Computed values

Crystal & System & observed & Method & Remark & Result \\
\hline
interstitial hydrogen close to the interface of a-HfO2 on 1L MoS2 & 5.4 Å into the amorphous HfO2 from interface 2, bonded to 1 O at charge +1, bonded to 3 Hf at charge -1 & - & r²SCAN+rVV10 & one site in one model; one charge is only metastable; the same calculation in HSE06 missed its lab check & transition level above valence band of monolayer MoS2 (+1/-1) 2.64 eV \\
orthorhombic (Pca2_1) Hf0.5Zr0.5O2(001) ferroelectric capacitor with Ti-terminated TiN(111) electrodes at zero bias & 8 cation planes thick, ordered alloy, rock-salt TiN strained to fit the film, abrupt single-domain model, polarization counted from cubic fluorite, with 1/2 O added for each outermost cation at its top interface, at the top electrode & - & spin-polarized r²SCAN+rVV10 on geometries relaxed without spin & the same calculation in r2SCAN+rVV10 missed its lab check; includes any change in the interface's bonding & change in the electron barrier on polarization switching (pointing away from the electrode minus toward it) 0.20 eV \\
Zr-doped m-HfO2 (P21/c), 25 cat% Zr & stress-free, one quasi-random Hf24Zr8O64 cell & - & LDA & - & mean static permittivity (at fixed strain) 18.0; lowest principal static permittivity (at fixed strain) 14.6; middle principal static permittivity (at fixed strain) 18.6; highest principal static permittivity (at fixed strain) 20.6 \\
clean Cu(111) surface & tetrakis(tert-butoxo)hafnium adsorbed on a full inhibitor layer of acetylacetone (enol) (bound by Hacac → C5H7O2* + ½ H2; 2.7 per nm²), less one molecule per cell,, 1.48 nm² cell & - & transition-state theory on optB88-vdW//r²SCAN+rVV10 & not checked against measurements; the inhibitors move aside, over an unknown barrier; with estimated vibrations & Arrhenius activation energy of molecular desorption (250 °C) 1.24 eV; log10 of the rate constant of molecular desorption in s⁻¹ (150 °C) 6.1; log10 of the rate constant of molecular desorption in s⁻¹ (250 °C) 8.9; log10 of the rate constant of molecular desorption in s⁻¹ (350 °C) 10.8 \\
Magnéli phase Ti7O13 & - & volume = 10.52 Å³/atom (diffraction) & rev-vdW-DF2 & has imaginary modes; open d shells are described poorly without a U & volume 11 Å³ per atom \\
indium-doped wurtzite AlN (8.33% of cation sites) & (0001) film at -3% biaxial strain, one quasi-random Al44In4N48 cell, single domain & - & r²SCAN+rVV10 & this method missed its lab check & piezoelectric constant d33,f of a clamped film (along its normal) 2.13 pm/V \\
As substituting for Si at the Σ5 (310)[001] symmetric tilt grain boundary in diamond-cubic Si & substituting for Si 1.9 Å from the boundary plane, charge +1, one solute atom per 0.94 nm² & - & r2SCAN & not checked against measurements; no finite-size charge correction & segregation energy from a substitutional site in bulk Si (negative if bound) -0.14 eV \\
anatase (titanium(IV) oxide) & Fe substituting for Ti (Fe_Ti), charge 0, spin 2, about D2d symmetry, nucleus: O with 3 Ti at 1.88 to 2.01 Å, 4.27 Å from the atom with the most spin, mean of 4 alike & - & PBEsol on HSE06 geometries & - & isotropic ¹⁷O hyperfine coupling a -0.02 MHz; axial ¹⁷O hyperfine coupling b (A∥ = a + 2b) -0.27 MHz; quadrupole coupling eQVzz/h of ¹⁷O -0.89 MHz; net spin on the atom (in its Voronoi cell) 0.005 electrons \\
monoclinic (P21/c) HfO2 with La on 6.25% of the cation sites, Sc on 6.25% of the cation sites and compensating vacancies on 3.12% of the O sites & stress-free, one quasi-random Hf28La2Sc2O62 cell & - & PBEsol & not checked against measurements & mean optical permittivity 4.89 \\
F⁻ production by DEA to gas-phase SbF3 with SbF2 as the neutral fragment & - & - & PBE0-D3(BJ)//ωB97X-D3(BJ) & not checked against measurements & thermochemical threshold energy at 0 K 1.60 eV \\
reaction CH2F2(g) + e⁻ → CHF2⁺(g) + H(g) + 2e⁻ & - & - & r²SCAN-D4//ωB97X-D3(BJ) & - & thermochemical threshold energy at 0 K 12.88 eV \\
monoclinic zirconium(IV) oxide & Cl–Y complex (Cl_O–Y_Zr), charge +4, at a 3-fold site of O, C1 symmetry, atom: the defect's Cl, with 4 O, 3 Zr and 1 Y as neighbours & - & r2SCAN & the structure may be metastable in r2SCAN; may depend on the cell's size and k-points & on-site force constant (stiffest axis, with all other atoms held) 27.8 eV/Å²; on-site force constant (middle axis, with all other atoms held) 16.3 eV/Å²; on-site force constant (softest axis, with all other atoms held) 14.3 eV/Å² \\